Compound, Space group, Case, observed, Method, Remark, Result
Mn6ZnSn, Pm, at 8 GPa, -, EV93, -, net magnetization 0.08 Bohr magnetons per atom
mercury(I) iodide, "I4/mmm, No. 139", at 2 GPa, "HgI (I4/mmm): band gap 2.37 eV (at 300 K, by optical absorption, on a single crystal)", DD-RSH-CAM, -, theoretical band gap 1.84 eV
YGeTaO6, "P312, No. 149", "-3% biaxial strain in the (0001) plane, other dimensions held", -, DFT-HSE06, doubtful, me* 0.75 m₀
CdGa2, "I4/mmm, No. 139", on the lattice of InGa2, -, SCAN, -, theoretical band gap 0.00 eV